Calculated properties

In4PAs3 (Pc)
functional: r2SCAN meta-GGA
CBM effective mass: 0.04 m0

HfSi5C5Sn (P3m1)
functional: PET-OMat-S (machine-learned potential)
remark: doubtful: it includes the strain energy of another functional's geometry
heat of formation: -0.08 eV atom⁻¹

Ti5AlSiC3 (R3m), on the lattice of Hf5AlSiC3
functional: vdW-DF-C09
density of states within about 0.2 eV of the Fermi energy: 0.398 states/eV per atom

Fe1 O6 Sc2 Sr2 (P1)
functional: PBE+U
magnetization M: 0.00 Bohr magnetons per atom

La1 Na1 O6 Sn2 (Fm-3m), at 7.5 GPa
functional: DFT (PBE)
theoretical lowest direct band-gap energy E_dir: 2.320 eV

Al1 O3 Sc1 (R3c), uniaxial strain ε = +3.6% along [11-20]
functional: DFT (PBE)
m_h* (harmonic average over directions): 1.043 m0
E_strained − E_unstrained: 10.76 meV atom⁻¹
longitudinal stress in uniaxial tension (+) or compression (−): 9.833 GPa

Pb2MnTeO6 (I4/mmm)
functional: PBE+U
V/N: 13.7 A^3/atom

Nb1 P1 (I4₁md)
functional: PET-OMat-S (machine-learned potential)
elastic constant C44: 110.2 GPa
ν_VRH: 0.252
polycrystalline longitudinal elastic wave velocity v_l: 7.123 km/s
isotropic aggregate V_S: 4.101 km/s
Debye characteristic temperature from elastic data: 536.3 K
experimental value: C44 = 109 GPa (tetragonal non-centrosymmetric, single crystal, 77 K, ultrasound pulse-echo)

Cd2 Mg5 O7 (C2/m)
functional: DFT (PBEsol)
CBM effective mass: 0.27 m0

As2 Se1 Te2 (R-3m)
functional: PET-OMAD-S+D3(BJ) (machine-learned potential)
lowest zone-centre optic mode frequency (negative when imaginary): 60.81 cm-1

Ag1 Mo1 (P4/mmm), -1.2% (001) biaxial strain
functional: DFT-LDA
density of states within about 0.2 eV of the Fermi energy: 0.620 states/eV per atom
average band velocity magnitude at E_F: 6.193 10⁵ m/s
average in-plane stress (σ_xx + σ_yy)/2 (tensile > 0): -5.423 GPa

cubic BaSnO₃ (Pm-3m), uniaxial strain ε = +0.5% along [001]
functional: DFT (PBEsol)
remark: doubtful
m_h* (harmonic average over directions): 0.971 m0

Ge2 S1 Sn1 Te2 (Cm), uniaxial strain ε = +1% along [010]
functional: DFT (PBE)
distance from tin to the furthest atom in its first coordination sphere: 3.365 angstrom
mean transverse normal strain: -0.325 %

Al3 Ga2 N8 Sc3 (Pm)
functional: DFT (PBEsol)
CBM effective mass: 0.30 m0

diamond-cubic Ge (Fd-3m)
functional: GFN1-xTB (tight binding)
shear modulus (VRH average): 32.77 GPa
Hill-averaged Young's modulus: 84.94 GPa
elastic constant C11: 103.9 GPa
elastic constant C12: 52.22 GPa
elastic constant C44: 38.42 GPa
ν_VRH: 0.296
experimental value: shear modulus = 54.6 GPa, Young's modulus = 129 GPa, C11 = 126 GPa (diamond structure, 298 K), C12 = 47.9 GPa (single crystal, 293 K, ultrasonic), C44 = 67 GPa (single crystal, 293 K, ultrasonic), Poisson's ratio = 0.28

Si1 Sn1 Te1 (P4/nmm), (001) plane strained biaxially by +2.4%, remaining dimensions unchanged
functional: rVV10
remark: doubtful
E_strained − E_unstrained: 9.865 meV atom⁻¹